First-principles data

crystal	symmetry	system	lab value	theory	remark	top zone-centre optical mode [cm^-1]
hexagonal YCu2Al3	P6/mmm	-	-	LDA	without LO-TO splitting	499
tetragonal Cd2Hg2ZnS5	I-4m2	-	-	PBEsol0	without LO-TO splitting	309
tetragonal CoMn8	I4/mmm	-	-	r2SCAN	not the ground state; doubtful; without LO-TO splitting	281
trigonal Ba3SrTa2O9	P-3m1	+1.2% biaxial strain parallel to (10-10)	-	HISS	without LO-TO splitting	865
Ba2SrWO6	C2/m	-	-	r2SCAN	without LO-TO splitting	812
orthorhombic CdZn3SeTe3	Amm2	-	-	Stillinger-Weber (force field)	without LO-TO splitting	297
orthorhombic Cd3Se2Te	Pmm2	-	-	r2SCAN	without LO-TO splitting	188
wurtzite GaN	P63mc	+2% biaxial strain in the (11-20) plane	unstrained GaN (P63mc): highest zone-centre phonon = 692 cm⁻¹ (300 K, inelastic x-ray scattering)	PBEsol	without LO-TO splitting	647